Calculated properties

La2OS2 (space group P2_1/c)
functional: MACE-MPA-0 (machine-learned potential)
cell volume per atom: 22.7 Å³ per atom

rock-salt PbTe (space group Fm-3m)
functional: DFT (LDA)
cell volume per atom: 32.1 Å³ per atom
expt.: volume 33.73 Å³/atom (diffraction)

Ge2SnSiO8 (space group P1)
functional: SevenNet-l3i5 (machine-learned potential)
cell volume per atom: 18.9 Å³ per atom

ScCu2AlO4 (space group C2/m)
functional: DFT-PBEsol
cell volume per atom: 11.3 Å³ per atom

defect chalcopyrite CdIn2Se4
functional: revPBE
cell volume per atom: 31.8 Å³ per atom

ordered Ga0.5Al0.5N (space group Pmc2_1)
functional: DFT-PBE
cell volume per atom: 11.2 Å³ per atom

CoNiGe2Si2 (space group R3m)
functional: PET-OMat-S (machine-learned potential)
cell volume per atom: 14.1 Å³ per atom

NbSiAs (space group P4/nmm)
functional: DFT-r2SCAN
cell volume per atom: 16.2 Å³ per atom
expt.: volume 16.04 Å³/atom (diffraction)

Rh
functional: BLYP
cell volume per atom: 14.9 Å³ per atom
expt.: volume 13.75 Å³/atom (diffraction)

Pb7S6Se (space group C2/m)
functional: r²SCAN+rVV10
cell volume per atom: 26.6 Å³ per atom

CuAgTi3TeP6O24 (space group R3)
functional: DFT-r2SCAN
cell volume per atom: 13.0 Å³ per atom

BaCuSbF (space group P4/nmm)
functional: PET-OMAD-S (machine-learned potential)
remark: doubtful: it relaxed to a cell whose proportions differ from the given one's by over 8%
cell volume per atom: 22.2 Å³ per atom

SnSi4GeC6 (space group Cm)
functional: PET-OMAD-S (machine-learned potential)
cell volume per atom: 11.5 Å³ per atom

MgInGaSnN4 (space group Pm)
functional: MACE-MPA-0 (machine-learned potential)
cell volume per atom: 14.1 Å³ per atom

Co2NiSi6 (space group I4/mmm)
functional: DFT-PBE
cell volume per atom: 12.9 Å³ per atom

GaAl3SbAs3 (space group Pm)
functional: DFT-r2SCAN
cell volume per atom: 24.4 Å³ per atom